Q: What does r²SCAN give for substitutional Nb on the Mg site in B1 MgO (6.25% Nb)?
A: The calculated maximum gap around the Fermi energy is 4.012 eV and the calculated gap between the highest occupied and lowest unoccupied levels is 1.282 eV.
When undoped MgO (rock salt, Fm-3m) is measured, the band gap is 7.83 eV.

Task: estimate the HSE06 result for HgZnCdSSe$_2$ (P1).
Answer: bulk modulus K 57 GPa

Task: estimate the HSE06@PBE result for an isolated sheet of SnGeS$_3$ (P2$_1$/c) (1 layer).
Answer: calculated band-gap energy 2.69 eV
Experimentally, bulk SnGeS3 (P21/c) has a band gap of 2.23 eV.

Q: What does PBEsol give for Co substituting for Ni in ScNi4Cd (F-43m) (1 in 16)?
A: The DOS within ~0.4 eV of E$_F$ is 0.891 states/eV per atom, the spin polarization near the Fermi level is -7.07 % and the total spin magnetic moment of the cell is 0.842 Bohr magnetons.

Q: What does vdW-DF2 give for a neutral F vacancy defect (site 2 of 3) in monoclinic Rb$_2$KYF$_6$ (40-atom cell, from the pure elements) (remark: doubtful: it includes the strain energy of another functional's geometry)?
A: The defect formation enthalpy ΔH$_f$ is 7.00 eV.

Q: What does r²SCAN give for substitutional Sc on the Cr site in MgCrO$_3$ (R$\bar{3}$) (1 in 8)?
A: The a-axis lattice constant is 5.002 Å, the lattice constant c is 13.70 Å, the ⟨d⟩ from the doped site to its 6 NNs is 2.075 Å and the atomic volume change ΔΩ/Ω$_0$ is 1.222 %.

Q: What does MS0 give for substitutional Al on the Zn site (4-fold site) in Sr$_3$Cu$_3$Zn$_8$ (Immm) (6.25% Al)?
A: The DOS within ~0.4 eV of E$_F$ is 0.421 states/eV per atom.

Task: estimate the v2-sregTM result for a Pt$_2$Au(100) slab (I4/mmm) (8.4 Å film).
Answer: E$_{vac}$ − E$_F$ 5.17 eV

Task: estimate the r²SCAN+rVV10+SOC result for Sb substituting for Bi in Cs2InBiI6 (R-3) (1 in 4) (remark: doubtful: it includes the strain energy of another functional's geometry).
Answer: substitutional energy 0.30 eV

Task: estimate the PET-OMAD-S (machine-learned potential) result for Zr2TaGe2 (P4/mbm).
Answer: elastic constant C$_{44}$ 92.22 GPa, ν$_H$ 0.272, polycrystalline longitudinal elastic wave velocity v$_l$ 5.048 km/s, transverse acoustic velocity v$_T$ in polycrystalline form 2.826 km/s and Debye temperature (elastic) 358.1 K

Task: estimate the HSE06 result for Pd$_4$CuAl$_3$ (P4/mmm) (remark: doubtful: it includes the strain energy of another functional's geometry).
Answer: formation enthalpy -0.90 eV/atom

Q: What does PBEsol give for a neutral Cu interstitial in La$_5$YSb$_6$ (C2/m) (36-atom cell)?
A: The DOS within ~0.4 eV of E$_F$ is 0.188 states/eV per atom.

Task: estimate the AM05 result for substitutional Ta on the Zr site in Hf$_3$Zr$_3$VBi$_2$ (P31m) (1 in 9) (remark: doubtful: it includes the strain energy of another functional's geometry).
Answer: substitutional energy 1.42 eV

Q: What does vdW-DF3-opt2 give for Ta$_4$SiSe$_8$ (F$\bar{4}$3m)?
A: The DOS within ~0.4 eV of E$_F$ is 0.589 states/eV per atom.

Task: estimate the r²SCAN result for a neutral Na vacancy defect (site 2 of 2) in Na$_2$YInI$_6$ (R3) (30-atom cell).
Answer: total spin magnetic moment of the cell 1 Bohr magnetons and largest local magnetic moment (spin contribution) 0.335 Bohr magnetons

Task: estimate the AM05 result for NbWCo$_4$ (P$\bar{3}$m1).
Answer: DOS within ~0.4 eV of E$_F$ 1.504 states/eV per atom